Calculated properties

MgRbH2F (#123) by PBEsol+D4 → calculated direct gap Eg,dir 3.734 eV
BaFeO3 (Pm-3m), -1.5% biaxial strain in the (001) plane by DFT (r2SCAN) → net magnetization 0.80 μ_B/atom [measured: unstrained BaFeO3 (cubic perovskite, Pm-3m): saturation moment per atom 0.7 μB (powder, in a saturating field, magnetisation)]
Ge2N2O (#36), biaxially strained by +1.6% in the (001) plane by hybrid DFT (HSE06) → calculated band gap 4.30 eV
InAlCd4Sr2Si2 (#5) by r2SCAN+SOC → volume 23.9 Å^3/atom